First-principles data

compound, space group, functional, volume [Å³/atom], observed
silver rhodium fluoride AgRhF₅, C2/c, DFT (r2SCAN), 13.9, -
Sr₂Ca₆Mg intermetallic, P-6m2, DFT (r2SCAN), 44.1, -
Ag8Ge, I4/mmm, DFT (r2SCAN), 17.3, -
barium copper tin selenide BaCuSnSe₃, P2₁/m, r²SCAN+rVV10, 26.5, -
C₈H₁₆LiNO, P-1, r²SCAN+rVV10, 8.4, -
BaCmF₅, C2/c, DFT (r2SCAN), 15.9, -
C₁₆H₁₁Cl₃O₅, P-1, r²SCAN+rVV10, 10.7, -
C₂H₄AlCl₄Cu, Pna2₁, r²SCAN+rVV10, 16.3, -
Cs2RbTl2Br7, I4/mmm, r²SCAN+rVV10, 39.4, -
C₄H₆N₂O, Fdd2, r²SCAN+rVV10, 8.8, "volume = 9.45 Å³/atom (293 K, diffraction)"
BaGaH₄I, C2/m, DFT (r2SCAN), 20.2, -
yttrium platinum aluminum silicide Y₂PtAl₆Si₄, R-3m, DFT (r2SCAN), 19.5, -
scandium iridium silicide Sc₄Ir₇Si₆, Im-3m, DFT (r2SCAN), 15.2, -
Sr₂MnRh₃Sn₄ intermetallic, P-4m2, DFT (r2SCAN), 22.7, -
Rb3MoO4, Pmn21, r²SCAN+U+rVV10, 21.0, -
HgZn(AsO₄)(OH), Pnma, DFT (r2SCAN), 11.7, "volume = 11.56 Å³/atom (295 K, diffraction)"